We ran GGA-PBEsol on ordered ZnS0.5Se0.5 in P3m1 (-3.6% biaxial strain in (0001), no Poisson relaxation) and found that its calculated smallest direct gap is 1.582 eV.

We ran PBE0@PBE on ordered Sn0.25Ge0.75O2 in C2/m and found that its calculated band gap Eg is 3.34 eV.

When Tl3AsSe3 (thallium arsenic selenide) in R3m is calculated with TPSS, the calculated band gap Eg is 0.57 eV. Measurements on Tl3AsSe3 (R3m) find a band gap of 1.3 eV.

When TaSi (tantalum silicide) in Cmmm is calculated with GGA-PBEsol, the frequency of the lowest Γ-point optical mode (negative values denote imaginary frequencies) is -92.80 cm⁻¹.

We ran r²SCAN on NbWS3Te in P3m1 and found that its N(E) within ~0.2 eV of EF is 0.458 states/eV per atom.

We ran GGA-PBEsol on In2GeSiO7 in Cm ((001) in-plane biaxial strain of -1%) and found that its average volume per atom is 12.3 A^3/atom.

When ordered Ge0.5Si0.5C in P-6m2 (+1.5% biaxial strain in (0001), no Poisson relaxation) is calculated with PBE0@PBE, the calculated band gap Eg is 2.60 eV.

When RbTlMg2F6 (rubidium thallium magnesium fluoride) in P4/mmm is calculated with GGA-PBEsol, the average volume per atom is 13.4 A^3/atom.

When ordered Hf0.5Zr0.5S2 in P-3m1 ([1-100] axis strained uniaxially by -2.4%) is calculated with HSE06@PBE, the calculated smallest direct gap is 2.508 eV.

When ordered In0.5Ga0.5As0.5Sb0.5 in R3m is calculated with PBE+D3(BJ), the average volume per atom is 29.1 A^3/atom.

When ordered Sr0.5Ca0.5RuO3 in I-42m ((001) in-plane biaxial strain of -0.8%) is calculated with GGA-PBEsol, the magnetic moment per atom is 0.34 Bohr magnetons per atom.

When ordered Mg0.5Zn0.5Al2O4 in F-43m ((001) in-plane biaxial strain of +2.4%) is calculated with GGA-PBE, the average volume per atom is 10.0 A^3/atom.

We ran MACE-MPA-0 (machine-learned potential) on SiGe in P63/mmc and found that its Hill shear modulus is 21.51 GPa, its E_VRH is 59.01 GPa, its total energy with respect to the Imm2 structure is 337.2 meV atom⁻¹, its polycrystalline Poisson's ratio ν (Hill average) is 0.372, its longitudinal sound velocity vl (polycrystalline) is 4.810 km s⁻¹ and its polycrystalline transverse sound velocity is 2.175 km s⁻¹.

When epsilon-FeSi in P213 is calculated with GGA-PBE, the polycrystalline Poisson's ratio ν (Hill average) is 0.238, the longitudinal sound velocity vl (polycrystalline) is 7.996 km s⁻¹, the polycrystalline transverse sound velocity is 4.686 km s⁻¹ and the Debye temperature from elastic wave velocities is 695.6 K. Measurements on it find a Debye temperature of 680 K (single crystal, from elastic constants, from measured low-temperature elastic constants).

We ran r²SCAN on Co4VGeO8 in P1 and found that its magnetic moment per atom is 0.79 Bohr magnetons per atom.

When InCuH2O2 in C2 (at the lattice parameters of NaCuH2O2) is calculated with GGA-PBEsol, the N(E) within ~0.2 eV of EF is 0.041 states/eV per atom.